Simulation summary

According to DSH, monoclinic ordered Cd0.5Zn0.5S0.5Se0.5 [Pm] has a calculated widest DOS gap near the Fermi level EF of 2.324 eV and a calculated E_gap (HOMO-LUMO) of 2.324 eV. In experiments on Cd0.5Zn0.5S0.5Se0.5 (wurtzite, P63mc), the band gap is 2.43 eV (film, 300 K, optical transmission). At the HSE06 level, the tetragonal ordered Hf0.75Zr0.25C(110) surface [P4/mmm] (4.6-Å-thick slab) (remark: doubtful) shows an electron work function of 3.0 eV.